Calculated properties

monoclinic tin molybdenum sulfide (SnMoS4) in P21/m (-1% biaxial strain in the (001) plane) was studied in PBE+D3(BJ), where its a-axis lattice constant equals 5.962 Å, its cell parameter along the b axis equals 3.402 Å, its cell length c equals 11.75 Å, its mass density equals 4.839 g/cm3, its average nearest-neighbor distance equals 2.474 Å and its shortest Mo nearest-neighbour distance equals 2.402 Å.

rhombohedral MgCdAlGa3S8 in R3m was studied in HSE06@PBE, where its calculated E_g (direct) equals 2.459 eV.

Within GGA-PBE, orthorhombic barium zirconium titanium oxide (Ba2ZrTiO6) in Amm2 (on the lattice of Pb2ZrTiO6) is found to have a lowest Γ-point phonon frequency excluding acoustic modes (imaginary reported as negative) of 81.28 1/cm, a one-third of the trace of the high-frequency dielectric tensor of 5.049 and a directionally averaged long-wavelength refractive index of 2.247.

Within PW91, orthorhombic Cu12Sn2SiGe in Fmm2 (-1% biaxial strain in the (010) plane) is found to have a DOS within ~0.4 eV of E_F of 0.256 states/eV per atom.

Within GGA-PBEsol, FeSi-type ruthenium monosilicide (at 3 GPa) (remark: without LO-TO splitting) is found to have a highest Γ-point phonon frequency of 456 1/cm.

Within r²SCAN, rhombohedral Li2GeMoO6 in R-3 (at 4 GPa) (remark: doubtful) is found to have an average electron effective mass of 1.61 m₀.

Within r²SCAN, orthorhombic rubidium zinc cobalt fluoride (RbZnCoF6) in Imma is found to have a maximum site-projected spin moment of 3.210 μB.

A freestanding sheet of Sb2SeTe2 (+1% biaxial strain in its plane) was studied in HSE06@PBE, where its calculated band gap equals 0.9 eV.

tetragonal Pt6ZnSn intermetallic in P4/mmm was studied in PET-OMat-S (machine-learned potential), where its volume equals 16 Å³ per atom.

trigonal ordered Hf0.25Zr0.75Se2 in P-3m1 was studied in r²SCAN+rVV10 (remark: without LO-TO splitting), where its highest Γ-point phonon frequency equals 260 1/cm.

Within EAM (force field), tungsten (W) is found to have a G_VRH of 158.5 GPa, a Young's modulus E in the Hill approximation of 405.9 GPa, a C11 of 514.8 GPa, a C12 of 204.7 GPa, a C44 of 160.9 GPa and a polycrystalline Poisson's ratio ν (Hill average) of 0.280. Experimentally, it has a shear modulus of 151.4 GPa (single crystal, 298 K, same in all directions), a Young's modulus of 407 GPa (bcc, 298 K), a C11 of 522.4 GPa (single crystal, 300 K), a C12 of 204.37 GPa (cubic, single crystal, 297 K), a C44 of 151.4 GPa (single crystal) and a Poisson's ratio of 0.27 (polycrystal, 298 K, typical value, isotropic).

rhombohedral HfTi3C3N in R3m (-1.5% biaxial strain in the (0001) plane, other dimensions held) was studied in PET-OMat-S (machine-learned potential), where its total energy per atom referenced to zero strain equals 9.296 meV per atom and its mean in-plane stress (negative in compression) equals -9.498 GPa.